DFT results

| Crystal | Space group | Case | Functional | Remark | Electron work function [eV] | experiment |
|---|---|---|---|---|---|---|
| MnRuP2 | P21/m | (001) surface, 6.0 Å film | GGA-PBEsol | doubtful | 5.1 | - |
| hexagonal NbSSe | P6₃mc | atomically thin sheet, 1L | rev-vdW-DF2 | doubtful | 6.1 | - |
| L12 Fe₃Ni | - | (111) face, film thickness 8.1 Å | GGA-PBEsol | - | 5.1 | - |
| hexagonal ZrTiN₂ | P6̄m2 | (112̄0) face, film thickness 9.1 Å | GGA-PBEsol | - | 3.6 | - |
| L12 ScPt3 | Pm-3m | (111) surface, 6.9 Å film | r²SCAN | - | 4.9 | - |
| hexagonal tantalum diselenide | P6₃/mmc | atomically thin sheet, thickness of 4 layers | DFT-LDA | - | 5.7 | TaSe2 (P63/mmc): work function = 5.5 eV (film, 4 layers, in-situ ultraviolet photoemission) |
| WZrSi2 | - | (010) film, about 10 Å thick (on the ordered crystal's own axes) | PBE+SOC | - | 3.5 | - |
| MgFe₂O₃ | - | (001)-cut slab, thickness ~13 Å, Co replacing the outermost Fe atoms | GGA-PBEsol | - | 4.1 | - |
| trigonal NiAuSn₂ | P3̄m1 | (112̄0) face, film thickness 8.4 Å | r²SCAN | - | 4.6 | - |
| orthorhombic MoSeTe | Pnma | atomically thin sheet, thickness of 2 layers | PBE+D3(BJ) | - | 4.6 | - |
| tetragonal PtAl | P4/mmm | (110) face, film thickness 9.0 Å | DFT-LDA | - | 5.0 | - |
| orthorhombic TiTa | Cmmm | (010) face, film thickness 11.5 Å | GGA-PBEsol | - | 4.7 | - |
| TaSnS2Se2 | Pm | sheet, 2 layers | DFT-LDA | doubtful | 5.6 | - |
| trigonal NiCuSb₂ | P3̄m1 | (112̄0) face, film thickness 4.0 Å | DFT-LDA | - | 4.4 | - |
| monoclinic Ru₂GeSi | P2₁ | (001) face, film thickness 9.5 Å | GGA-PBEsol | - | 4.6 | - |
| orthorhombic TiW | Cmmm | (100) face, film thickness 6.3 Å | GGA-PBEsol | - | 3.9 | - |
| cobalt monoboride | - | (010)-cut slab, thickness ~11 Å, Al replacing the outermost B atoms | RPBE | - | 3.0 | - |
| orthorhombic TiRuO₄ | Cmmm | (010) face, film thickness 9.9 Å | r²SCAN | - | 5.9 | - |
| SrBi3 | Pm-3m | (111) surface, 14.4 Å film | revPBE+D3(BJ) | - | 3.5 | - |
| TaMo3Se8 | - | Sb substituting for Mo (site 2 of 3) in a sheet, 1 in 9 | r²SCAN | - | 5.3 | - |
| orthorhombic W₂Co₂BP | Pmn2₁ | (010) face, film thickness 11.7 Å | PW91 | - | 5.0 | - |
| monoclinic CoNiSi₄ | C2/m | (100) face, film thickness 12.3 Å | GGA-PBEsol | - | 4.9 | - |
| SnO | - | neutral Sn vacancy in a sheet, 36-atom cell | GGA-PBE | - | 5.2 | - |
| Nb2CN | Imm2 | (100) surface, 4.5 Å film | GGA-PBE | - | 3.9 | - |
| IrPtSi2 | P21/m | (001) surface, 12.2 Å film | GGA-PBE | - | 4.6 | - |
| nickel monosilicide | - | (100)-cut slab, film thickness ~8 Å | GGA-PBE | - | 4.9 | - |
| AuCuSn8 | C222 | (010) surface, 11.6 Å film | GGA-PBEsol | - | 4.1 | - |
| Au₃CuIn₂ | - | (110)-cut slab, thickness ~8 Å, Ga replacing the outermost In atoms | r²SCAN+SOC | - | 4.7 | - |
| HfZrVN3 | P3m1 | (11-20) surface, 6.3 Å film | GGA-PBE | doubtful | 3.2 | - |
| tetragonal CoNiCu | I4mm | (110) face, film thickness 8.8 Å | r²SCAN | - | 4.6 | - |
| orthorhombic TiTaGe₂ | Amm2 | (010) face, film thickness 9.0 Å | r²SCAN | - | 3.7 | - |
| orthorhombic NiGe | Pnma | (100) surface, 8.1 Å film | r²SCAN | - | 4.8 | - |